DFT results

[rev-vdW-DF2] hexagonal B₅GaN₃P₃ in P6̄m2, hexagonal, at a pressure of 1.5 GPa: lattice parameter along the a axis = 3.026 Å, lattice constant c = 19.11 Å, mass density = 2.835 g/cc, ⟨dNN⟩ = 1.750 Å, shortest bond length from Ga to its first coordination sphere = 1.747 Å, first-shell Ga bond distance (max.) = 1.747 Å
[PBE+U] orthorhombic O₄PV in Cmcm, orthorhombic: lattice parameter along the a axis = 5.293 Å, unit cell dimension b = 7.941 Å, lattice constant c = 6.449 Å; vs experiment: a = 5.232, b = 7.774, c = 6.285 Å (diffraction, on the paper's own axes)
[GGA-PBE] orthorhombic ordered Si₀.₅Ge₀.₅ in Pmma, orthorhombic, under biaxial strain of +0.5% in the (001) plane: lattice parameter along the a axis = 3.976 Å, unit cell dimension b = 3.982 Å, lattice constant c = 5.578 Å, mass density = 3.787 g/cc, ⟨dNN⟩ = 2.410 Å, shortest bond length from Si to its first coordination sphere = 2.391 Å
[rev-vdW-DF2] rhombohedral GeS₄Sb₂ in R3m, rhombohedral, under biaxial strain of -0.8% in the (0001) plane: lattice parameter along the a axis = 3.833 Å, lattice constant c = 38.06 Å, mass density = 4.570 g/cc, ⟨dNN⟩ = 2.654 Å, shortest bond length from S to its first coordination sphere = 2.518 Å, first-shell S bond distance (max.) = 2.908 Å
[GGA-PBE] Cu in Fm-3m: lattice parameter along the a axis = 3.634 Å, mass density = 8.794 g/cc, ⟨dNN⟩ = 2.570 Å; vs experiment: a = 3.615 Å (fcc, precise measurement), density 8890 kg/m³ (fcc)
[GGA-PBEsol] MnFeCo3Ni3 in P4mm: lattice parameter along the a axis = 3.479 Å, lattice constant c = 6.952 Å, mass density = 9.151 g/cc, ⟨dNN⟩ = 2.444 Å, shortest bond length from Mn to its first coordination sphere = 2.451 Å, first-shell Mn bond distance (max.) = 2.478 Å
[GGA-PBEsol] monoclinic CdMnSeTe in Cm, monoclinic: lattice parameter along the a axis = 7.398 Å, unit cell dimension b = 4.348 Å, lattice constant c = 7.526 Å, mass density = 5.426 g/cc, ⟨dNN⟩ = 2.555 Å, β angle of the conventional unit cell = 109.0 degrees
[PBE+D3(BJ)] trigonal S₇SeVW₃ in P3m1, trigonal, under biaxial strain of +2% in the (0001) plane: lattice parameter along the a axis = 3.230 Å, lattice constant c = 23.92 Å, mass density = 6.957 g/cc, ⟨dNN⟩ = 2.416 Å, shortest bond length from Se to its first coordination sphere = 2.536 Å, first-shell Se bond distance (max.) = 2.536 Å
[GGA-PBEsol] orthorhombic ordered PbHf₀.₅Ti₀.₅O₃ in Pmm2, orthorhombic, -1% axial strain in the [010] direction: lattice parameter along the a axis = 4.021 Å, unit cell dimension b = 7.856 Å, lattice constant c = 4.202 Å, mass density = 9.217 g/cc, ⟨dNN⟩ = 2.038 Å, shortest bond length from Ti to its first coordination sphere = 1.773 Å
[DFT-LDA] rhombohedral FeNaO₂ in R3̄m, rhombohedral, +0.8% axial strain in the [0001] direction: lattice parameter along the a axis = 2.850 Å, lattice constant c = 15.34 Å, mass density = 5.117 g/cc, ⟨dNN⟩ = 2.006 Å, shortest bond length from Fe to its first coordination sphere = 1.915 Å, first-shell Fe bond distance (max.) = 1.915 Å; vs experiment: unstrained FeNaO2 (F5_1 type, R-3m): a = 3.03, c = 15.96 Å; unstrained FeNaO2 (phase not stated): density 4.05 g/cm³
[GGA-PBEsol] orthorhombic ordered Hf₀.₇₅Zr₀.₂₅O₂ in Amm2, orthorhombic, +1.6% axial strain in the [100] direction: lattice parameter along the a axis = 3.630 Å, unit cell dimension b = 7.076 Å, lattice constant c = 10.28 Å, mass density = 9.491 g/cc, ⟨dNN⟩ = 2.073 Å, shortest bond length from Zr to its first coordination sphere = 2.062 Å
[GGA-PBE] hexagonal Co₉Fe in P6̄m2, hexagonal, +4.5% axial strain in the [11̄00] direction: lattice parameter along the a axis = 2.564 Å, lattice constant c = 20.13 Å, mass density = 8.776 g/cc, ⟨dNN⟩ = 2.446 Å, shortest bond length from Co to its first coordination sphere = 2.446 Å, first-shell Co bond distance (max.) = 2.573 Å
[GGA-PBEsol] hexagonal NiPtRu₂ in P6̄m2, hexagonal: lattice parameter along the a axis = 2.686 Å, lattice constant c = 8.427 Å, mass density = 14.38 g/cc, ⟨dNN⟩ = 2.563 Å
[GGA-PBEsol] monoclinic ordered Hf₀.₂₅Zr₀.₅Ti₀.₂₅O₂ in Pm, monoclinic, +1% axial strain in the [001] direction: lattice parameter along the a axis = 6.306 Å, unit cell dimension b = 3.936 Å, lattice constant c = 9.557 Å, mass density = 3.758 g/cc, ⟨dNN⟩ = 1.933 Å, shortest bond length from O to its first coordination sphere = 1.800 Å
[GGA-PBE] C15b HfNi₅, at a pressure of 10 GPa: lattice parameter along the a axis = 6.579 Å, mass density = 11.01 g/cc, ⟨dNN⟩ = 2.448 Å, d_avg (Ni site to first-shell neighbours) = 2.498 Å; vs experiment: HfNi5 (fcc, F-43m) at ambient pressure: a = 6.69 Å
[GGA-PBE] orthorhombic In₄LaNi in Cmcm, orthorhombic: lattice parameter along the a axis = 4.535 Å, unit cell dimension b = 17.02 Å, lattice constant c = 7.300 Å; vs experiment: a = 4.482, b = 16.895, c = 7.221 Å (X-ray diffraction, on the paper's own axes)
[r2SCAN meta-GGA] tetragonal BaO₉Sn₃Sr₂ in P4/mmm, tetragonal: lattice parameter along the a axis = 4.090 Å, lattice constant c = 12.27 Å, mass density = 6.577 g/cc, ⟨dNN⟩ = 2.207 Å, shortest bond length from Sr to its first coordination sphere = 2.864 Å, first-shell Sr bond distance (max.) = 2.892 Å
[GGA-PBEsol] tetragonal Te in P4/mmm, tetragonal: lattice parameter along the a axis = 3.148 Å, lattice constant c = 3.127 Å, mass density = 6.838 g/cc, ⟨dNN⟩ = 3.127 Å; vs experiment: Te (A8, P3121): density 6.235 g/cm³ (293 K)
[GGA-PBE] cinnabar HgTe, under biaxial strain of +1% in the (0001) plane: lattice parameter along the a axis = 4.791 Å, lattice constant c = 10.36 Å, mass density = 7.934 g/cc, ⟨dNN⟩ = 2.731 Å, shortest bond length from Hg to its first coordination sphere = 2.731 Å, first-shell Hg bond distance (max.) = 2.731 Å; vs experiment: unstrained HgTe (F-43m): density 8.081 g/cm³ (single crystal, 290 K)
[GGA-PBEsol] Cd6S3Se2Te in Cm, -1% uniaxial strain along [001]: lattice parameter along the a axis = 15.80 Å, unit cell dimension b = 4.281 Å, lattice constant c = 10.04 Å, mass density = 5.354 g/cc, ⟨dNN⟩ = 2.567 Å, shortest bond length from Se to its first coordination sphere = 2.611 Å
[GGA-PBEsol] monoclinic Br₃CrIn in P2₁/c, monoclinic: lattice parameter along the a axis = 4.066 Å, unit cell dimension b = 14.53 Å, lattice constant c = 9.256 Å, mass density = 4.952 g/cc, ⟨dNN⟩ = 2.626 Å, β angle of the conventional unit cell = 94.16 degrees
[GGA-PBEsol] monoclinic CoPd₂PtSi₄ in Pm, monoclinic, +1% axial strain in the [010] direction: lattice parameter along the a axis = 5.379 Å, unit cell dimension b = 3.467 Å, lattice constant c = 5.936 Å, mass density = 8.687 g/cc, ⟨dNN⟩ = 2.354 Å, shortest bond length from Si to its first coordination sphere = 2.309 Å
[GGA-PBE] cubic Cu₃Pt in Pm3̄m, cubic, at a pressure of 7.5 GPa: lattice parameter along the a axis = 3.680 Å, mass density = 12.86 g/cc, ⟨dNN⟩ = 2.602 Å, shortest bond length from Pt to its first coordination sphere = 2.602 Å, first-shell Pt bond distance (max.) = 2.602 Å, dilatation ΔV/V = -3.962 %; vs experiment: Cu3Pt (cP4, Pm-3m) at ambient pressure: a = 3.68 Å
[GGA-PBE] rhombohedral S₃SbTl₃ in R3m, rhombohedral: lattice parameter along the a axis = 9.788 Å, lattice constant c = 7.666 Å, mass density = 6.510 g/cc, ⟨dNN⟩ = 2.719 Å; vs experiment: a = 9.519, c = 7.364 Å (diffraction)
[PBE+U] Co4InGaO7 in P63/mmc: lattice parameter along the a axis = 3.344 Å, lattice constant c = 32.80 Å
[GGA-PBEsol] BaPbZr2O6 in P4/mmm, at 6 GPa: lattice parameter along the a axis = 4.122 Å, lattice constant c = 8.238 Å, mass density = 7.392 g/cc, ⟨dNN⟩ = 2.226 Å, shortest bond length from O to its first coordination sphere = 2.039 Å, first-shell O bond distance (max.) = 2.080 Å
[GGA-PBEsol] hexagonal AlC₄SiW₆ in P6̄m2, hexagonal, -2% axial strain in the [11̄00] direction: lattice parameter along the a axis = 3.023 Å, lattice constant c = 18.00 Å, mass density = 13.88 g/cc, ⟨dNN⟩ = 2.206 Å, shortest bond length from W to its first coordination sphere = 2.080 Å, first-shell W bond distance (max.) = 2.195 Å
[GGA-PBE] cubic FHY in F4̄3m, cubic, at a pressure of 12 GPa: lattice parameter along the a axis = 5.234 Å, mass density = 5.044 g/cc, ⟨dNN⟩ = 2.267 Å
[GGA-PBE] rhombohedral ordered Hf₀.₄Ti₀.₆N in R3̄m, rhombohedral, -0.5% axial strain in the [0001] direction: lattice parameter along the a axis = 3.104 Å, lattice constant c = 37.54 Å, mass density = 9.077 g/cc, ⟨dNN⟩ = 2.176 Å, shortest bond length from Ti to its first coordination sphere = 2.147 Å, first-shell Ti bond distance (max.) = 2.172 Å
[GGA-PBEsol] monoclinic ordered PbS₀.₅Te₀.₅ in C2/m, monoclinic: lattice parameter along the a axis = 7.515 Å, unit cell dimension b = 13.23 Å, lattice constant c = 7.545 Å, mass density = 8.095 g/cc, ⟨dNN⟩ = 2.979 Å, β angle of the conventional unit cell = 109.6 degrees
[GGA-PBEsol] rhombohedral ordered AlP₀.₅As₀.₅ in R3m, rhombohedral, under biaxial strain of +0.75% in the (112̄0) plane: lattice parameter along the a axis = 3.959 Å, lattice constant c = 19.46 Å, mass density = 3.033 g/cc, ⟨dNN⟩ = 2.401 Å, shortest bond length from As to its first coordination sphere = 2.438 Å, first-shell As bond distance (max.) = 2.469 Å
[r2SCAN meta-GGA] monoclinic KLaS₄Si in P2₁/m, monoclinic, -0.5% axial strain in the [100] direction: lattice parameter along the a axis = 6.579 Å, unit cell dimension b = 6.625 Å, lattice constant c = 8.727 Å, mass density = 3.055 g/cc, ⟨dNN⟩ = 2.390 Å, shortest bond length from La to its first coordination sphere = 2.887 Å; vs experiment: unstrained KLaS4Si (monoclinic): density 3.127 g/cm³ (single crystal, from X-ray cell)